First-principles data

In6P5As (C222), -0.8% biaxial strain in the (001) plane | GFN1-xTB (tight binding) | volume 26.7 Å³ per atom
orthorhombic plumbous chloride | PBE | calculated smallest direct gap 3.889 eV [observed: band gap = 4.88 eV (orthorhombic, 298 K)]
AlGaAs2 (P-4m2), on the lattice of AlGaP2 | PET-OMAD-S (machine-learned potential) (remark: without LO-TO splitting) | top optical phonon 413 cm⁻¹
InSrH3 (Pm-3m, #221), at the lattice parameters of LiSrH3 | PET-OMat-S (machine-learned potential) (remark: without LO-TO splitting) | top optical phonon 1313 cm⁻¹
aluminium (Fm-3m, #225) | SevenNet-0 (machine-learned potential) | volume 16.5 Å³ per atom [observed: volume = 16.60 Å³/atom (diffraction)]
ZrVO4 (Pmc21), no spin | rev-vdW-DF2+U | density of states within about 0.4 eV of the Fermi level 0.367 states/eV per atom
LuBiAl2O6 (P4/mmm, #123) | SevenNet-0 (machine-learned potential) | energy of formation -2.61 eV per atom
Ba2PbHf3O9 (P4/mmm), at 5 GPa | r2SCAN | volume 13.9 Å³ per atom